Simulation summary

Formula, Symmetry, System, Theory, Result, experimental value
InRbH4, No. 88, -, r2SCAN, net moment 0.00 μB/atom, -
MoSiO4, No. 141, no spin, r2SCAN, density 5.04 g/cm³; cohesive energy 5.79 eV/atom; states at Fermi level 0.42 per eV per atom, -
SrPt2Si, Cmcm, -, PBE, density 10.07 g/cm³; energy above competing phases 52 meV/atom, -
KAgCuF6, C2/c, -, r2SCAN, largest atomic moment 1.15 μB; magnetisation 0.00 T, -
MnPO4F, No. 2, -, r2SCAN+U, largest atomic moment 2.59 μB; magnetisation 0.45 T; lead of parallel spins over the best other order 3 meV per magnetic atom, -
Fe3O4F, No. 9, -, r2SCAN+U, energy of formation -1.81 eV/atom, -
NiK2Sb2, No. 63, -, r2SCAN, net moment 0.00 μB/atom, -
Ti3La2O9, No. 65, -, HSE06, computed least direct gap 3.69 eV, -
GaFeLi2O4, No. 10, -, r2SCAN+U, net moment 0.00 μB/atom, -
Ni2BiKO4, No. 123, -, r2SCAN+rVV10, density 6.90 g/cm³; energy above competing phases 221 meV/atom; cohesive energy 4.24 eV/atom; states at Fermi level 0.47 per eV per atom, -
Ni3P-type Ta3Ge, -, -, r2SCAN, energy of formation -0.31 eV/atom, -
arsenious oxide (As2O3), No. 43, -, HSE06, computed least direct gap 4.64 eV, "As2O3 (monoclinic, P21/c): band gap 4.0 eV"
IrReSc2, No. 225, -, r2SCAN, density 11.62 g/cm³; energy above competing phases 331 meV/atom; cohesive energy 6.09 eV/atom; states at Fermi level 1.09 per eV per atom, -
Lu10O23Se4, No. 1, -, HSE06, energy of formation -2.75 eV/atom, -
La2PHBr2, P3m1, no spin, r2SCAN+rVV10, volume 26.4 Å³/atom, -
lead tetrafluoroberyllate (PbBeF4), No. 4, -, HSE06+D3, volume 13.1 Å³/atom, PbBeF4 (Pnma): volume 12.91 Å³/atom (diffraction)